Simulation summary

- tetragonal ZnPbP2 [I-42d]: PBEsol bulk modulus 64 GPa
- rhombohedral Te [R-3]: LDA (remark: doubtful: it relaxed to a cell whose proportions differ from the given one's by over 8%) minimum optical phonon frequency ω_min at the Γ point (imaginary modes negative) 66.44 cm^-1
- Cr3Co [Pmmm]: HSE06 theoretical E_gap 0.00 eV
- orthorhombic TiWO5 [Amm2]: SCAN N(E) within ~0.2 eV of EF 0.094 states/eV per atom
- Mg2Rh4GaSi [P4/mmm]: AM05 (remark: doubtful: it includes the strain energy of another functional's geometry) formation energy per atom -0.75 eV per atom
- tetragonal SrCa2LaRu [P4/mmm]: LDA mean atomic volume 33.1 Å^3/atom
- tetragonal Ti2NbSi2 [P4/mbm], +3% uniaxial deformation along [110], cell otherwise fixed: r2SCAN N(E) within ~0.2 eV of EF 0.459 states/eV per atom, energy relative to the unstrained structure 13.86 meV atom⁻¹, uniaxial tensile stress (negative in compression) 9.231 GPa
- monoclinic NaH2N [Cm]: TASK theoretical direct band gap 4.639 eV
- tetragonal ordered Ba0.5Sr0.5La2ZnO5 [I422]: SevenNet-l3i5 (machine-learned potential) transverse sound velocity vt of the polycrystalline aggregate 2.824 km/s, Debye temperature derived from elastic moduli 376.7 K
- Mg6GeO8 [Fm-3m], at 6 GPa: rigid-ion Morse (force field) mean atomic volume 9.8 Å^3/atom
- HfSnS2Te2 [P3m1]: rVV10 N(E) within ~0.2 eV of EF 0.277 states/eV per atom, arithmetic mean of the Voigt and Reuss shear moduli 12.41 GPa, Hill Young's modulus EH 32.99 GPa, second-order elastic constant C11 73.79 GPa, second-order elastic constant C12 36.11 GPa, second-order elastic constant C13 19.01 GPa
- tetragonal KNbO3 [P4mm]: HSE06 theoretical direct band gap 3.831 eV
- orthorhombic Si7C [Amm2], cell parameters taken from Ge7C: r2SCAN N(E) within ~0.2 eV of EF 0.048 states/eV per atom
- SrLiAs [P-6m2]: optB88-vdW mean atomic volume 24.4 Å^3/atom; vs lab value: SrLiAs (Pnma): volume 23.13 Å³/atom (295 K, diffraction)
- orthorhombic Cs3AgF4 [Immm]: LDA mean atomic volume 21.9 Å^3/atom
- monoclinic TiO2 [C2/m]: PBEsol static dielectric constant κ 55.2; vs lab value: TiO2 (tetragonal): static permittivity 100 (at 1 MHz)
- orthorhombic SiSe2: PBE0 theoretical E_gap 3.27 eV; vs lab value: SiSe2 (phase not stated): band gap 2.4 eV
- orthorhombic ordered In0.5Al0.5Bi [Pmmn]: LDA (remark: without LO-TO splitting) highest optical phonon frequency at Γ 211 cm^-1
- hexagonal Mo2InC [P-6m2]: PBEsol product of resistivity and electron mean free path in the ab plane 9.429 10⁻¹⁶ Ω m², ρλ along the c-axis 18.18 10⁻¹⁶ Ω m²
- monoclinic LiAlTe2O8 [C2/m]: r²SCAN+D3(BJ) mean atomic volume 12.1 Å^3/atom
- Zr2NbC3 [I4/mmm]: HSE06 N(E) within ~0.2 eV of EF 0.206 states/eV per atom
- tetragonal LaCu2Au [P4/mmm]: PET-OMAD-S (machine-learned potential) (remark: doubtful: it relaxed to a cell whose proportions differ from the given one's by over 8%) minimum optical phonon frequency ω_min at the Γ point (imaginary modes negative) -95.92 cm^-1
- orthorhombic Zr2NbCo6Sn3 [Immm]: PBEsol theoretical E_gap 0.00 eV
- Zr3ZnC [Pm-3m]: r2SCAN formation energy per atom -0.53 eV per atom
- WTi3N4 [Pmm2]: PBEsol (remark: without LO-TO splitting) highest optical phonon frequency at Γ 664 cm^-1
- orthorhombic Cs3TaO2S2 [Imm2]: TASK theoretical direct band gap 4.973 eV
- tetragonal WCuNi2 [I-4m2], cell parameters taken from WPtNi2: r2SCAN (remark: without LO-TO splitting) highest optical phonon frequency at Γ 213 cm^-1
- Ag2HgSnS4 [I-42m], +1% uniaxial strain along [001]: r2SCAN ⟨ε⊥⟩ -0.430 %
- monoclinic OsTlOCl4 [C2/m]: r2SCAN N(E) within ~0.2 eV of EF 0.408 states/eV per atom
- theta-MnN, +2.4% equibiaxial strain in (001): optPBE-vdW mean atomic volume 9.3 Å^3/atom
- tetragonal Hf2N [I4_1/amd]: LDA (remark: doubtful: it includes the strain energy of another functional's geometry) relative energy E_rel (reference: P-3m1 structure) -6.80 meV atom⁻¹
- Ba2LaTaS6 [R-3]: MACE-MPA-0+D3(BJ) (machine-learned potential) mean atomic volume 26.7 Å^3/atom